Calculations on AlCrF$_5$ [C2/c] with DFT (PBE) yield a max. atomic moment of 3.03 μ_B, a net magnetization of 0.52 T and an energy change from FM to the most stable non-FM ordering of 1 meV per magnetic atom.
With r2SCAN+U, we obtain for MnP4O11 [P-1] a mass density of 2.82 g cm⁻³ and an energy relative to competing phases of 5 meV per atom.
Calculations on K2MoCl6 [I4/mmm] with DFT (r2SCAN) yield a V/N of 26.9 A^3/atom. Experimentally, K2MoCl6 (Fm-3m) has a volume of 26.55 Å³/atom (diffraction).
Calculations on 2H-LiNbSe2 [P63/mmc] with r2SCAN+rVV10 yield a total magnetic moment per atom of 0.00 Bohr magnetons per atom.
Calculations on CoFeF6 [P-1] with r2SCAN+U yield a total magnetic moment per atom of 0.12 Bohr magnetons per atom.
With r2SCAN+U, we obtain for La$_2$LiNiO$_6$ [R$\bar{3}$] a max. atomic moment of 0.18 μ_B, a net magnetization of 0.10 T, an absolute DOS spin polarization at E$_F$ of 99 % and an energy change from FM to the most stable non-FM ordering of 51 meV per magnetic atom.
With DFT (r2SCAN), we obtain for Cs$_2$N$_2$SZn$_3$ [P$\bar{1}$] a total magnetic moment per atom of 0.00 Bohr magnetons per atom.
Calculations on LiO$_6$TaTe [R3] with DFT (r2SCAN) yield a mass density of 6.71 g cm⁻³, an energy relative to competing phases of -22 meV per atom and a cohesive energy E$_c$ of 5.29 eV atom⁻¹.
With DFT (r2SCAN), we obtain for I$_3$Mg$_2$MnP [Pmm2] a max. atomic moment of 3.91 μ_B and a net magnetization of 0.00 T.
With DFT (r2SCAN), we obtain for FIOPb$_2$ [Cmme] a total magnetic moment per atom of 0.00 Bohr magnetons per atom.
With r2SCAN+U+rVV10, we obtain for AgBr$_3$Co [R3c] a V/N of 24.0 A^3/atom.
With HSEsol, we obtain for LiBaBr3 [Pnma] a V/N of 27.6 A^3/atom.
With r2SCAN+U, we obtain for F$_7$NiRbZr [Amm2] a total magnetic moment per atom of 0.00 Bohr magnetons per atom.
With DFT (r2SCAN), we obtain for CaVO2 [R-3m] a V/N of 11.5 A^3/atom.
With hybrid DFT (HSE06), we obtain for CaNaO$_3$Sc [C2/m] a calculated min. direct gap of 5.83 eV.
Calculations on CuO$_6$Pt$_2$Sr [Cmmm] with DFT (r2SCAN) yield a total magnetic moment per atom of 0.00 Bohr magnetons per atom.